DFT results

In experiments on K2AgSb (C2221), the volume is 33.97 Å³/atom (diffraction).
Task: estimate the LAK result for K2AgSb (Cmcm).
Answer: volume per atom 35.5 Å³ per atom

Q: What does GAM give for Co2AlSi3 (Pn-3m)?
A: The calculated band gap is 0.00 eV.

Q: What does hybrid DFT (HSE06) give for Mg4O3S (I-42m) (at a pressure of 12 GPa)?
A: The calculated E_g^dir is 5.419 eV.

Task: estimate the PET-OMat-S (machine-learned potential) result for GeSi4 (I-4m2) (remark: without LO-TO splitting).
Answer: highest phonon wavenumber at q = 0 (without LO–TO splitting) 491 cm⁻¹